Simulation summary

* Rb(H$_{2}$SeO$_{3}$)(HSeO$_{3}$) in #19, with r2SCAN cell and atomic positions: HSE06 hybrid DFT calculated minimum vertical gap between the valence and conduction bands 5.71 eV [experiment: optical gap 4.84 eV (single crystal, 293 K, optical absorption edge)]
* full-Heusler Co$_{2}$TiSi: r²SCANh unit-cell parameter a 5.713 Å [experiment: a = 5.77 Å]
* In(OH)$_{3}$ in #148: rVV10 unit-cell parameter a 11.444 Å, cell length c 6.930 Å
* Eu$_{3}$In$_{2}$P$_{4}$ in #58: HSEsol unit-cell parameter a 6.672 Å, cell parameter along the b axis 15.938 Å, cell length c 4.245 Å [experiment: a = 6.699, b = 16.097, c = 4.271 Å (90 K, diffraction, on the paper's own axes)]
* Na$_{3}$VB$_{6}$O$_{13}$ in #19: GGA-PBE (remark: it relaxed far from the starting structure) enthalpy of formation -2.37 eV/atom
* SrCu$_{2}$O$_{2}$ in #141: LAK enthalpy of formation -1.59 eV/atom
* WCl4 in C2/m: revPBE+D3 atomic volume 22.7 Å^3/atom
* V$_{2}$GeC in #194: rev-vdW-DF2 enthalpy of formation -0.54 eV/atom
* Ruddlesden-Popper Sr$_{2}$TiO$_{4}$: revPBE (remark: the highest of several in any direction) ν$_{LO}$(Γ) 665 1/cm
* rutile MgF2 in P42/mnm, on the r2SCAN structure: B3LYP calculated minimum vertical gap between the valence and conduction bands 9.71 eV [experiment: band gap 12.0 eV]
* LuCoC$_{2}$ in #38: GGA-PBEsol longitudinal sound velocity 5.90 km s⁻¹, transverse sound velocity 3.36 km s⁻¹, Debye temperature T$_{D}$ 494 K [experiment: Debye temperature 444 K (orthorhombic CeNiC2-type, calorimetric, low temperature specific heat)]
* SmScO$_{3}$ in #62: BLYP (remark: of the electrons alone, at long wavelengths) refraction index 2.18, birefringence 0.0617 [experiment: SmScO3 (Pnma): refractive index 2.07 (film, ellipsometry at 400 nm)]
* akimotoite (MgSiO$_{3}$): r²SCAN+D3 polycrystalline shear modulus G 138 GPa, orientation-averaged Young's modulus 342 GPa, Poisson's ratio of a randomly oriented polycrystal 0.238, c$_{11}$ 474 GPa, c$_{12}$ 155 GPa, c$_{13}$ 85.1 GPa [experiment: shear modulus 132 GPa (ilmenite, 298 K, Voigt-Reuss-Hill average), Poisson's ratio 0.24 (akimotoite), C11 472 GPa (ilmenite structure, 298 K), C12 168 GPa (ilmenite, single crystal), C13 78 GPa (single crystal, Brillouin spectroscopy at room conditions); MgSiO3 (phase not stated): Young's modulus 90 GPa (ceramic)]
* Na$_{6}$Si$_{3}$OS$_{8}$ in #14, with r2SCAN cell and atomic positions: PBEsol-1/2 calculated band-gap energy 4.54 eV [experiment: Na6Si3OS8 (monoclinic): band gap 3.57 eV]
* EuRu$_{4}$Sb$_{12}$ in #204: GGA-PBE unit-cell parameter a 9.399 Å [experiment: a = 9.282 Å (X-ray diffraction)]
* T′-Nd$_{2}$CuO$_{4}$ in #139: vdW-DF-cx (remark: 4f moments left out) μ$_{spin}$(Cu) 0.00 Bohr magnetons [experiment: ordered moment 0.4 μB (single crystal, for Cu, 78 K, neutron diffraction)]